First-principles data

Ca4CdSnPb (R3m), 1 + 1 superlattice by r²SCAN → formation enthalpy -0.64 eV/atom
niobium molybdenum arsenide NbMoAs4 (#10), 1 + 1 superlattice by GGA-PBEsol → formation enthalpy -0.44 eV/atom
ordered Ta0.5Nb0.5 (#166) by DFT-LDA (remark: doubtful: it includes the strain energy of another functional's geometry) → formation enthalpy 0.17 eV/atom
strontium magnesium phosphide SrMg2P2 (#139) by DFT-LDA (remark: doubtful: it includes the strain energy of another functional's geometry) → formation enthalpy -0.88 eV/atom
ordered Ga0.5Al0.5Se0.5S0.5, sheet by rVV10 → formation enthalpy -0.72 eV/atom
ordered Zr2Te0.25Se0.5S0.25 (#8), 1 + 1 superlattice by optPBE-vdW (remark: doubtful: it includes the strain energy of another functional's geometry) → formation enthalpy -0.84 eV/atom
Sc2AsS (#166) by r²SCAN → formation enthalpy -1.90 eV/atom
ordered Ga0.5Al0.5O (#166) by r²SCAN → formation enthalpy -2.46 eV/atom
Er2B3C2 (Cmmm) by r²SCAN → formation enthalpy -0.74 eV/atom
ordered Ta0.5Nb0.5S2 (#160), 1 + 1 superlattice by r2SCAN+rVV10 (remark: doubtful: it includes the strain energy of another functional's geometry) → formation enthalpy -1.26 eV/atom
zirconium vanadium carbide ZrV2C (#63) by AM05 (remark: doubtful: it includes the strain energy of another functional's geometry) → formation enthalpy -0.37 eV/atom
intermetallic Pt2Al (#139) by HSE → formation enthalpy -0.98 eV/atom; vs lab value: Pt2Al (Pmma): formation enthalpy -264 kJ/mol (quoted from the de Boer 1988 and Pretorius 1991 compilations)
Hf2Ti2In (Pmmn), 2 + 2 superlattice by PET-OMat-S (machine-learned potential) → formation enthalpy -0.06 eV/atom
intermetallic HfIr (#123) by vdW-DF3-opt1 → formation enthalpy -0.92 eV/atom; vs lab value: HfIr (phase not stated): formation enthalpy -196.1 kJ/mol (crystal structure not reported)
intermetallic TaNi2Pd (#59) by r²SCAN → formation enthalpy -0.32 eV/atom
Ti3Mn3O (P-31m), 2 + 2 superlattice by GGA-PBEsol → formation enthalpy -0.43 eV/atom
SiSe2 (#122) by r²SCAN → formation enthalpy -0.51 eV/atom; vs lab value: SiSe2 (phase not stated): formation enthalpy -177.6 kJ/mol, or -0.6136 eV/atom (single crystal, 298.15 K, fluorine combustion calorimetry)
BaHOCl (#186) by GGA-PBEsol → formation enthalpy -2.19 eV/atom; vs lab value: BaHOCl (phase not stated): formation enthalpy -2.3636 eV/atom (298 K)
NaCl-type InP by MACE-MPA-0 (machine-learned potential) → formation enthalpy 0.00 eV/atom; vs lab value: InP (F-43m): formation enthalpy -75 kJ/mol (298 K, thermochemical tables)
strontium gallium niobium oxide Sr2GaNbO6 (#225) by optB88-vdW (remark: doubtful: it includes the strain energy of another functional's geometry) → formation enthalpy -3.15 eV/atom
ordered Sr1.5Ca1.5Zn (#51), 2 + 2 superlattice by GGA-PBEsol → formation enthalpy -0.08 eV/atom
B4SbAsP2 (#6), 2 + 2 superlattice by MS2 (remark: doubtful: it includes the strain energy of another functional's geometry) → formation enthalpy -0.14 eV/atom
Ir2LaAsSi (#107) by HSE (remark: doubtful: it includes the strain energy of another functional's geometry) → formation enthalpy -1.06 eV/atom
Y2AgMg (Fm-3m) by PET-OMat-S (machine-learned potential) → formation enthalpy -0.18 eV/atom